cubic nickelous oxide (Fm-3m, no. 225) / r2SCAN (remark: doubtful) / volume per atom: 8.7 Å³ per atom [measured: volume 9.08 Å³/atom (diffraction)]